Computed values

At the PBEsol level, Ca11La3Sm2O14 (calcium lanthanum samarium oxide) [P4mm, tetragonal] (compare: mixture) (remark: 4f levels left out) shows a V0 (PBEsol) of 15.27 Å³ per atom and a PBEsol formation enthalpy ΔHf at 0 K of -2.788 eV/atom.
At the PBEsol level, intermetallic Cr2CoGa [P-3m1, trigonal] (compare: mixture) shows a V0 (PBEsol) of 11.64 Å³ per atom, a PBEsol formation enthalpy ΔHf at 0 K of -0.088 eV/atom and a PBEsol max. site moment of 2.13 μ_B.
According to PBEsol, Sc2Rh5AlB2 [P4/mbm] (compare: elements) has a V0 (PBEsol) of 12.88 Å³ per atom and a PBEsol formation enthalpy ΔHf at 0 K of -0.974 eV/atom.
At the PBEsol level, MnNi2 [I4/mmm] (compare: mixture) shows a V0 (PBEsol) of 10.74 Å³ per atom, a PBEsol formation enthalpy ΔHf at 0 K of -0.050 eV/atom and a PBEsol max. site moment of 2.64 μ_B.
According to PBEsol, Ca2YSe (calcium yttrium selenide) [P4/nmm, tetragonal] (compare: mixture) has a V0 (PBEsol) of 32.64 Å³ per atom and a PBEsol formation enthalpy ΔHf at 0 K of -0.916 eV/atom.
Experimentally, ThNi2 (P6/mmm) has a volume of 17.34 Å³/atom (diffraction). At the PBEsol level, ThNi2 [P6/mmm] (compare: structure) shows a V0 (PBEsol) of 17.61 Å³ per atom and a PBEsol formation enthalpy ΔHf at 0 K of -0.395 eV/atom.
At the PBEsol level, Ag4PtSe3 (silver platinum selenide) [P2_1/c, monoclinic] (compare: mixture) shows a V0 (PBEsol) of 19.21 Å³ per atom and a PBEsol formation enthalpy ΔHf at 0 K of -0.105 eV/atom.
At the PBEsol level, Sc2Ir5AlB2 (scandium iridium aluminum boride) [P4/mbm, tetragonal] (compare: mixture) shows a V0 (PBEsol) of 13.09 Å³ per atom and a PBEsol formation enthalpy ΔHf at 0 K of -0.930 eV/atom.
At the PBEsol level, intermetallic TaNbOs8 [C2, monoclinic] (compare: mixture) shows a V0 (PBEsol) of 14.56 Å³ per atom and a PBEsol formation enthalpy ΔHf at 0 K of -0.108 eV/atom.
At the PBEsol level, Cr3SiP2 [Pnma] (compare: mixture) shows a V0 (PBEsol) of 11.96 Å³ per atom, a PBEsol formation enthalpy ΔHf at 0 K of -0.510 eV/atom and a PBEsol max. site moment of 0.00 μ_B.
At the PBEsol level, intermetallic Ni3Pt4 [I4/mmm, tetragonal] (compare: mixture) shows a V0 (PBEsol) of 13.16 Å³ per atom, a PBEsol formation enthalpy ΔHf at 0 K of -0.077 eV/atom and a PBEsol max. site moment of 0.75 μ_B.
Experiment gives TiCo3 (Pm-3m) a volume of 11.38 Å³/atom (diffraction). According to PBEsol, intermetallic TiCo3 [I4/mmm, tetragonal] (compare: mixture) has a V0 (PBEsol) of 11.31 Å³ per atom, a PBEsol formation enthalpy ΔHf at 0 K of -0.212 eV/atom and a PBEsol max. site moment of 1.19 μ_B.
At the PBEsol level, HfIr12In3B2 (hafnium iridium indium boride) [P-4m2, tetragonal] (compare: mixture) shows a V0 (PBEsol) of 14.40 Å³ per atom and a PBEsol formation enthalpy ΔHf at 0 K of -0.288 eV/atom.
According to PBEsol, NbCoB [P-62m] (compare: mixture) has a V0 (PBEsol) of 10.72 Å³ per atom, a PBEsol formation enthalpy ΔHf at 0 K of -0.609 eV/atom and a PBEsol max. site moment of 0.52 μ_B.
According to PBEsol, intermetallic Ta2ReOs [Fm-3m, cubic] (compare: elements) has a V0 (PBEsol) of 15.81 Å³ per atom and a PBEsol formation enthalpy ΔHf at 0 K of -0.328 eV/atom.
According to PBEsol, MoRe2Os5C2 (molybdenum rhenium osmium carbide) [P-6m2, hexagonal] (compare: mixture) has a V0 (PBEsol) of 12.41 Å³ per atom and a PBEsol formation enthalpy ΔHf at 0 K of -0.051 eV/atom.